crystal	system	observed	method	lattice constant c [Å]	density [g/cm³]	mean distance to the nearest neighbour [Å]	shortest distance from Si to its first shell of neighbours [Å]	longest distance from Si to its first shell of neighbours [Å]	strain normal to the (10-10) plane [%]
hexagonal C40 titanium disilicide	under biaxial strain of -2% in the (10-10) plane	TiSi2 (P6422): a = 4.71, c = 6.53 Å (film, convergent-beam electron diffraction with pattern matching); unstrained TiSi2 (orthorhombic, Fddd): density 4150 kg/m³, or 4.15 g/cm³	DFT-r2SCAN	6.431	4.263	2.521	2.511	2.785	0.620